First-principles data

crystal; space group; system; functional; remark; result; lab value
Pr2Si4Tb3; P21/c; -; r2SCAN meta-GGA; "4f moments left out; the magnetic order is undecided"; "largest site-resolved magnetic moment 0.10 μ_B; magnetic polarization J 0.06 T; absolute DOS spin polarization at EF 25 %; energy gain of the FM state over the most stable alternative spin configuration 4 meV per magnetic atom"; -
1T-PdTe2; -; -; r²SCAN+rVV10; -; bulk modulus B 63 GPa; bulk modulus 102 GPa (trigonal CdI2 type, high-pressure X-ray diffraction)
CuAl2-type BMn2; -; (110)-oriented surface; r2SCAN meta-GGA; on the second side of (110); r2SCAN E_act for surface dissociation of H2O (gas-phase initial state) 0.00 eV; -
Ir6O36PrY17; P1; -; r²SCANh; -; average volume per atom 14 Å3/atom; -
C48Cr47Te; P-62m; NM calculation; r2SCAN meta-GGA; -; heat of formation 0.2 eV atom⁻¹; -
Sr2AgScO4; P4/mmm; -; G₀W₀@r²SCAN (with r²SCAN's spin-orbit coupling added); -; "theoretical Eg^dir (G0W0+SOC) 3.58 eV; theoretical minimum direct gap minus fundamental gap from G0W0 with spin-orbit coupling 0.19 eV"; -
α-CNb2; Pnma; (100)-oriented surface; r²SCAN+rVV10; -; specific surface energy 3.6 J/m²; -
chalcopyrite As2BeGe; -; -; r2SCAN meta-GGA; -; average volume per atom 20 Å3/atom; -
Al4MnPd2; R-3m; elements: metals; r2SCAN meta-GGA; -; minimum site-exchange energy of two unlike atoms 0.38 eV; -
C40 Si2Ti; -; -; r2SCAN meta-GGA; -; heat of formation -0.5 eV atom⁻¹; Si2Ti (Fddd): formation enthalpy -170.9 kJ/mol (powder, high-temperature calorimetry)
CaO4Yb2; Pnma; -; r2SCAN meta-GGA; -; "modulus of rigidity (G) 71 GPa; Young modulus 178 GPa"; -
Ta3AlC2; P63/mmc; dilute As solute; r2SCAN meta-GGA; -; "As solution enthalpy 0.74 eV; solution energy of As referenced to its chemical potential at saturation 1.63 eV; As impurity relaxation volume Ω_rel -1.3 Å^3"; -
RaF2; Fm-3m; -; r2SCAN meta-GGA; -; "modulus of rigidity (G) 22 GPa; Young modulus 59 GPa"; -
Rh3Sn4; Pnma; (101)-oriented surface; r2SCAN meta-GGA; -; work function φ 4.4 eV; -
Ba8In8O19; Cm; -; the study of doping limits (r²SCAN, against HSE06's band edges); -; "n-type Fermi-level limit below EC 0.50 eV; p-type dopability limit above the valence band edge 1.07 eV"; -
CrO7SbY2; Imma; -; r2SCAN meta-GGA; -; average volume per atom 12 Å3/atom; -
BaCuLaTe3; Pnma; -; r²SCAN+rVV10; -; average volume per atom 33 Å3/atom; volume 32.60 Å³/atom (diffraction)
Mg4MnO5; Immm; -; HSE06 hybrid DFT; -; net spin moment 0.0 μB/atom; -
As3GeSi2; C2/m; -; optB86b-vdW; -; heat of formation -0.1 eV atom⁻¹; -
ordered CuIn0.5Al0.5S2; I-4; -; HSE06 hybrid DFT; -; theoretical energy band gap 2.1 eV; -
ordered Ge0.5Si0.5O2; P3121; gallium interstitial; the study of a defect (r²SCAN, against HSE06's band edges); -; "ΔEf of the defect at midgap under optimal growth conditions for its formation 3.21 eV; formation energy of the interstitial with the Fermi level at midgap, referenced to the pure element 2.08 eV"; -
rock-salt HfN; Fm-3m; (100) surface; r2SCAN meta-GGA; on (100), O next to Hf, H to Hf and N; "r2SCAN H2O* dissociation barrier 0.41 eV; ETS(H2O dissociation, r²SCAN) -0.434 eV"; -
Ag8F48RuV7; R-3; -; r2SCAN meta-GGA; the magnetic order is undecided; "largest site-resolved magnetic moment 1.57 μ_B; magnetic polarization J 0.04 T; energy gain of the FM state over the most stable alternative spin configuration 0.0 meV per magnetic atom"; -
B2Ba2CaO14Si4; I-42m; (110)-oriented surface; r2SCAN meta-GGA; -; specific surface energy 1.2 J/m²; -
NaP2S6Tb; P-1; -; HSE06 hybrid DFT; 4f levels left out; "theoretical minimum vertical gap between the valence and conduction bands 3.61 eV; theoretical fundamental gap including spin–orbit effects 3.56 eV"; -
Ti7AgAl24; P4/mmm; -; r2SCAN meta-GGA; -; "modulus of rigidity (G) 86 GPa; Young modulus 205 GPa"; -
Ga2SiTe; I-42d; -; r²SCAN+rVV10; -; "elongation of the Wulff shape 1.07; flatness of the Wulff polyhedron 1; Wulff area fraction of the main facet family 36 %; ⟨γ⟩_Wulff 0.85 J/m²; ΔEf (5 nm particle) -0.013 eV atom⁻¹; particle sphericity from the Wulff construction 0.967"; -
Ca4Ge7O28RuZr4; P1; -; r2SCAN meta-GGA; -; bulk modulus B 121 GPa; -
In5P3Te3; Pmm2; -; r²SCAN+rVV10; -; heat of formation -0.4 eV atom⁻¹; -
Cu2HgSiSeS3; Cm; -; HSE06 hybrid DFT; -; "theoretical minimum vertical gap between the valence and conduction bands 1.39 eV; theoretical fundamental gap including spin–orbit effects 1.39 eV"; -
Ag7CuB24O40; P1; -; an optimally tuned hybrid (PBE-based); -; "tuned fraction of short-range exact exchange 37.4 %; ⟨r²⟩ − ⟨r⟩² of the Wannier function used for tuning 1.67 Å²"; -
AlPd8; I4/mmm; -; r2SCAN meta-GGA; -; bulk modulus B 185 GPa; -